Computed values

compound & symmetry & case & theory & remark & result & experimental value \\
\hline
rhombohedral Al4CdP4S & R3m & - & PET-OMat-S (machine-learned potential) & - & elastic modulus C44 35.82 GPa; isotropic Poisson ratio (VRH) 0.273; polycrystalline longitudinal sound velocity 6.738 km s⁻¹; transverse wave speed cT in a polycrystalline solid 3.763 km s⁻¹; elastic Debye temperature θD 447.1 K & - \\
Sr2Ca2Sb2Se & I4/mmm & - & DFT (PBEsol) & - & formation energy -1.24 eV per atom & - \\
Sc4Ag2CuAl & R-3m & - & DFT (PBEsol) & - & N(E) within ~0.2 eV of EF 0.861 states/eV per atom; shear modulus (VRH average) 35.74 GPa; Young's modulus (Voigt–Reuss–Hill average) 94.79 GPa; elastic modulus C11 148.8 GPa; elastic modulus C12 72.88 GPa; elastic modulus C13 51.05 GPa & - \\
tetragonal CdPb2S3 & I4/mmm & +1.5% biaxial strain in the (110) plane, other dimensions held & DFT (PBEsol) & doubtful: the gap is so narrow that the bands may be crossed or inverted & computed bandgap energy 0.04 eV & - \\
Ga5Sb3Se3 & Pmm2 & - & HSE06 hybrid DFT & - & computed bandgap energy 0.80 eV & - \\
tetragonal Cu3Ag2 & I4/mmm & - & BEEF-vdW & - & N(E) within ~0.2 eV of EF 0.296 states/eV per atom & - \\
tetragonal Cu2DySi2 & I4/mmm & - & DFT-LDA & - & magnetic moment 0.95 μB per atom & - \\
tetragonal Ni4CoPd4 & I4/mmm & - & EAM (force field) & - & elastic modulus C44 77.51 GPa; isotropic Poisson ratio (VRH) 0.356; polycrystalline longitudinal sound velocity 4.686 km s⁻¹; transverse wave speed cT in a polycrystalline solid 2.215 km s⁻¹; elastic Debye temperature θD 316.4 K & - \\
orthorhombic ordered Mg0.4Zn0.6S0.8Se0.2 & Imm2 & - & r2SCAN meta-GGA & - & formation energy -1.20 eV per atom & - \\
tetragonal In2Ca3O6 & I4/mmm & - & HSE06 hybrid DFT & - & formation energy -2.21 eV per atom & - \\
monoclinic Ru2PtCuCo2Si6 & Pm & - & MACE-MPA-0 (machine-learned potential) & doubtful: it relaxed to a cell whose proportions differ from the given one's by over 8%; without LO-TO splitting & top zone-centre optical mode 450 cm^-1 & - \\
Pb2CoTeO6 & R-3 & - & HSE12s & doubtful: the run may have ended in a false, metastable or unconverged electronic or spin state & largest local magnetic moment (spin contribution) 2.786 μB & Pb2CoTeO6 (P21/c): ordered moment = 2.43 μB (for Co, at 5 K, by neutron diffraction, on a powder) \\